DFT results

famatinite Cu3SbS4 (space group I-42m, no. 121) / r2SCAN meta-GGA / ρ: 4.723 g/cm^3 / nearest-neighbor distance averaged over all atoms: 2.307 angstrom / unit-cell edge length a: 5.371 angstrom / lattice parameter c: 10.74 angstrom / S-site bond length averaged over the 4 nearest neighbours: 2.328 angstrom [lab value: density = 4.69 g/cm³ (famatinite, 299 K, X-ray cell volume), a = 5.384, c = 10.762 Å (tetragonal famatinite, ceramic, 300 K, powder XRD)]
CuBaGe (space group P63/mmc, no. 194) / r2SCAN meta-GGA / E_f: -0.4 eV per atom
MoV2O8 (space group Cmm2, no. 35), +2% axial strain in the [001] direction / r2SCAN meta-GGA / unit-cell edge length a: 3.633 angstrom / b: 19.10 angstrom / lattice parameter c: 4.228 angstrom / ρ: 3.688 g/cm^3 / nearest-neighbor distance averaged over all atoms: 1.718 angstrom / shortest V–X distance (X in the first shell): 1.578 angstrom [lab value: MoV2O8 (Cmm2): a = 3.62, b = 19.4, c = 4.13 Å (diffraction, on the paper's own axes)]
Cd2Mg2CsAs3 (space group Pmmm, no. 47) / PET-OMAD-S+D3(BJ) (machine-learned potential) / minimum optical phonon frequency ω_min at the Γ point (imaginary modes negative): 49.82 1/cm / κl,avg (300 K): 1.603 W/(m·K) / average lattice thermal conductivity of the isotopically pure crystal at 300 K: 1.613 W/(m·K)